Within rVV10, an atomically thin sheet of titanium(III) oxide chloride (Pmmn, No. 59) (1-layer-thick film) is found to have a WF of 5.29 eV. Within GGA-PBE, a (112̄0)-oriented surface of Co-Pt-Ni compound Co₂PtNi₂ (R3m, No. 160) (film 3.9 angstroms in thickness) is found to have a WF of 4.26 eV. Within PBE+D3(BJ), a (010)-oriented surface of Ag-Cu-Al compound AgCuAl₂ (Cm, No. 8) (film 5.9 angstroms in thickness) is found to have a WF of 4.06 eV. Within GGA-PBEsol, a (001)-oriented surface of iron arsenide (FeAs₄) (C2/c, No. 15) (film 8.9 angstroms in thickness) (remark: doubtful) is found to have a WF of 4.87 eV. A (112̄0)-oriented surface of titanium chromium carbide (TiCrC₂) (R3̄m, No. 166) (film 5.9 angstroms in thickness) was studied in GGA-PBEsol (remark: doubtful), where its WF equals 4.35 eV. A (112̄0)-oriented surface of L11 PtAg (R3̄m, No. 166) (film 5.6 angstroms in thickness) was studied in GGA-PBE, where its WF equals 4.56 eV. Within DFT-LDA, a (112̄0)-oriented surface of lanthanum aluminum germanide (LaAl₂Ge₂) (P3̄m1, No. 164) (film 6.5 angstroms in thickness) is found to have a WF of 3.89 eV. Within GGA-PBEsol, In substituting for Ge (4-fold site) in a sheet of Ge₂PbC₃ (biaxial strain ε∥ = +1.2%, In doping level 25%) (remark: doubtful) is found to have a WF of 4.02 eV. A (010)-oriented surface of tungsten diphosphide (Cmc2₁, No. 36) (film 16.7 angstroms in thickness) was studied in revPBE, where its WF equals 4.81 eV. Within GGA-PBEsol, the (010) surface of Ir3Rh (C2/m) (4.1 Å film) is found to have a WF of 4.86 eV. The (110) surface of B2 AlNi (Pm-3m) (10.2 Å film) was studied in GGA-PBE, where its WF equals 4.76 eV. In experiments on it, the work function is 4.81 eV (CsCl structure (B2), (110) face, photoemission low-energy cutoff). A neutral C monovacancy (site 1 of 3) in a sheet of PbSi₃C₃Sn (calculated in a cell of 32 atoms) was studied in GGA-PBE (remark: doubtful), where its WF equals 3.81 eV.